Calculated properties

Calculations on chalcopyrite CuAlS2 in I-42d (-1.5% biaxial strain in the (110) plane) with DFT-HSE06 yield a lowest optical phonon frequency at Γ (imaginary shown as negative) of 76.56 cm⁻¹.
Calculations on intermetallic RhIrNi2Al4 in Pmm2 with MACE-MPA-0 (machine-learned potential) (remark: without LO-TO splitting) yield a highest-frequency Γ mode without LO–TO splitting of 343 cm⁻¹.
With PET-OMat-S (machine-learned potential), we obtain for BeMg3STe3 in R3m an elastic stiffness coefficient c44 of 15.41 GPa, an isotropic Poisson ratio (VRH) of 0.324, a speed of sound (longitudinal, polycrystalline) of 4.230 km s⁻¹, a S-wave velocity of the polycrystalline material of 2.159 km s⁻¹ and an elastic Debye temperature θ_D of 236.3 K.
Calculations on La2CuSi in Amm2 with DFT-PBEsol yield a volume per atom of 24.1 Å3/atom.
As measured, TeO2 (P41212) has an electronic permittivity of 5.38 (alpha, tetragonal paratellurite, single crystal, along c, 300 K, FT-IR reflectance), a refractive index of 2.27 (at 633 nm) and a size of the birefringence of 0.16 (paratellurite, single crystal, at 589 nm). With DFT-PBEsol, we obtain for α-TeO2 in P4_12_12 a lowest optical phonon frequency at Γ (imaginary shown as negative) of 61.96 cm⁻¹, a direction-averaged optical dielectric constant of 6.026, a mean long-wavelength refractive index of 2.455 and a birefringence (n_e − n_o) of 0.167.
With AK13, we obtain for AgCuIn2Se3S in P1 a m_e* of 0.15 m_0.
Calculations on ZnGa2O4 spinel (+3% uniaxial strain along [110]) with DFT-HSE06 yield a volume per atom of 10.5 Å3/atom.
Calculations on LaMn2AlGaC in P4mm with DFT-HSE06 yield a volume per atom of 16.8 Å3/atom.
With PET-OMat-S (machine-learned potential), we obtain for BaLaSi2Ge2 in P-3m1 a compression modulus of 52 GPa.
With DFT (LDA), we obtain for the potassium thallium sulfide KTlS5 in Cm an orientationally averaged effective hole mass (harmonic average) of 1.189 m_0, an isotropic shear modulus μ (Hill approximation) of 10.66 GPa, an E_VRH of 27.07 GPa, an isotropic Poisson ratio (VRH) of 0.269 and a speed of sound (longitudinal, polycrystalline) of 2.903 km s⁻¹.
With PBEsol+D3(BJ), we obtain for Na2TlBiIBr5 in P1 (remark: doubtful: it includes the strain energy of another functional's geometry) a formation enthalpy of -1.25 eV/atom.
Calculations on H in Pa-3 (at 2 GPa) with PET-OMAD-S+D3(BJ) (machine-learned potential) yield a volume per atom of 6.7 Å3/atom.